Calculated properties

compound	symmetry	system	experimental value	method	remark	result
Sr2FeO3	Immm	-	-	DFT (PBEsol)	-	a-axis lattice constant 3.572 Å; b-axis lattice constant 3.805 Å; cell parameter along the c axis 12.42 Å; ρ 5.490 g/cm³; average distance from each atom to its closest neighbor 2.104 Å
tetragonal scheelite BiVO₄	-	(001) biaxial strain, ε = -1%	-	DFT (PBEsol)	-	E_strain 1.782 meV atom⁻¹; average in-plane stress (tensile positive) -2.294 GPa
BaCu₂S₂	I4₁/amd, tetragonal	(001) biaxial strain, ε = -3%	-	r2SCAN+D3(BJ)	-	softest optical mode frequency at q = 0 (negative if unstable) 22.69 cm^-1; average high-frequency dielectric constant 5.716; zero-frequency electronic refractive index (directional average) 2.391
CoNi₃	I4/mmm, tetragonal	-	-	DFT (r2SCAN)	-	cell volume per atom 10.5 A^3/atom
Fe7Ga	I4/mmm	+3% biaxial strain in the (110) plane	-	r2SCAN+rVV10	-	theoretical energy gap 0.00 eV
TiS₃	Cmcm, orthorhombic	(010) biaxial strain, ε = -0.75%	unstrained TiS3 (P21/m): optical gap = 1.0 eV (rounded literature value)	GFN1-xTB (tight binding)	doubtful: it relaxed to a cell whose proportions differ from the given one's by over 8%	theoretical energy gap 0.44 eV
PbHfO₃	Cm, monoclinic	-	-	DFT (PBEsol)	doubtful	formation energy per atom -2.57 eV/atom
ordered Zr₀.₅Ti₀.₅Ta₂Mo₃	C2/m, monoclinic	-	-	PET-OMat-S (machine-learned potential)	without LO-TO splitting	maximum zone-center phonon frequency (no LO-TO splitting) 243 cm^-1
B₅N₂P₂As	R3m, rhombohedral	-	-	r2SCAN+SOC	-	formation energy per atom -0.20 eV/atom
ordered Mg₀.₂Hg₀.₈S₀.₂Te₀.₈	I4̄m2, tetragonal	(001) biaxial strain, ε = -0.75%	-	DFT (r2SCAN)	-	E_strain 0.452 meV atom⁻¹; average in-plane stress (tensile positive) -0.294 GPa
YAu₅	P6/mmm, hexagonal	-	-	hybrid DFT (HSE06)	-	single-crystal elastic constant C33 188.1 GPa; single-crystal elastic constant C44 16.53 GPa; polycrystalline Poisson's ratio ν (Hill average) 0.395; longitudinal sound velocity v_l (polycrystalline) 3.319 km s⁻¹; speed of sound (shear waves, polycrystal) 1.380 km s⁻¹; elastic-constant Debye temperature T_D 170.2 K
YAg	Cmcm, orthorhombic	-	YAg (Pm-3m): volume = 23.52 Å³/atom (diffraction)	BEEF-vdW	-	cell volume per atom 25.2 A^3/atom